Calculated properties

gamma-TiAl in P4/mmm by r2SCAN → room-temperature resistivity 17.1 μΩ-cm; vs observed: TiAl (phase not stated): resistivity 48.5 μΩ cm (fused sample)
antiperovskite Sc3InC in Pm-3m by PBE → volume 18.9 Å³/atom
cubic CsK2Sb by AM05 → calculated direct gap E_g,dir 0.963 eV; vs observed: band gap 1.0 eV (cubic, p-type photocathode)
trigonal ordered ZnS0.5Te0.5 in P3m1, at 2 GPa by LDA → volume 22.0 Å³/atom
tetragonal ordered Mg0.5Zn0.5O in P-4m2, -2% isotropic strain within the (100) plane by rigid-ion Morse (force field) → volume 11.7 Å³/atom
cubic AuSn3 in Pm-3m by PET-OMAD-S (machine-learned potential) → ΔH_f 0.02 eV per atom
ThCr2Si2-type SrCo2Si2 by PET-OMAD-S (machine-learned potential) (remark: without LO-TO splitting) → highest-frequency Γ mode without LO–TO splitting 400 cm^-1
cubic ordered SnSb0.25As0.75 in Pm-3m by PET-OMAD-S (machine-learned potential) (remark: doubtful: the cell and its end members may not have kept one structure) → mixing energy relative to SnAs and SnSb in the Fm-3m structure 36.46 meV per atom
InP, -0.75% uniaxial strain parallel to [001] by GLLB-SC → calculated energy gap 1.44 eV; vs observed: unstrained InP (zincblende, F-43m): band gap 1.34 eV (300 K)
rhombohedral ZnCSe3 in R-3c by MACE-MPA-0+D3(BJ) (machine-learned potential) → lowest q = 0 optical phonon frequency ν_opt (minus sign if imaginary) -30.73 cm^-1
LiIS3 in P63 by SevenNet-0 (machine-learned potential) → lowest q = 0 optical phonon frequency ν_opt (minus sign if imaginary) -215.3 cm^-1
TiSe2 in I41/amd by WC → calculated energy gap 0.00 eV; vs observed: TiSe2 (1T, normal state (1x1x1), P-3m1): band gap 0.07 eV (300 K, earlier equilibrium experiments)
2H-LiNbS2 in P6_3/mmc by PET-OMAD-S (machine-learned potential) → volume 15.4 Å³/atom; vs observed: volume 15.49 Å³/atom (diffraction)
tetragonal VMoC in I-4m2 by PET-MAD-S 1.6 (machine-learned potential) (remark: without LO-TO splitting) → highest-frequency Γ mode without LO–TO splitting 795 cm^-1
K4BrF3 in Pm-3m by PBEsol → electron effective mass m* 0.50 m_0
tetragonal WRuN in P4/nmm by PET-OMAD-S (machine-learned potential) → volume 11.4 Å³/atom